We ran SevenNet-l3i5+D3(BJ) (machine-learned potential) on NaSi (C2/c) (+0.8% biaxial strain in the (001) plane) and found that its volume is 21.8 Å³ per atom. In the lab, unstrained NaSi (C2/c) shows a volume of 24.23 Å³/atom (293 K, diffraction).
We ran GW (G0W0 from PBE) on Li2AgAlN2 (Pmn21) (at 12 GPa) (remark: doubtful: the step to a band edge, which was taken from another method's bands, may not hold here) and found that its calculated band gap is 0.76 eV.